Formula & Symmetry & Case & Theory & Remark & Result & expt. \\
\hline
TiO2 & Pnma & (001) surface, 13.5 Å film & r2SCAN & - & ionization potential 6.89 eV & TiO2 (P42/mnm): ionisation energy 7.36 eV (single crystal, (001) face, photoelectron spectroscopy) \\
orthorhombic Ge1 O8 Si1 Sn2 & Pmmm & - & PBEsol & - & mean electron mass 0.22 electron masses & - \\
rhombohedral Cd1 Ge1 Se3 & R3m & - & rVV10 & - & volume 23.7 Å³ per atom & - \\
trigonal S3 Se1 Sn1 Ti1 & P3m1 & neutral selenium-on-tin antisite defect, 24-site supercell, all Δμ = 0 relative to the elemental phases & rev-vdW-DF2 & doubtful: it includes the strain energy of another functional's geometry & defect formation energy 1.54 eV & - \\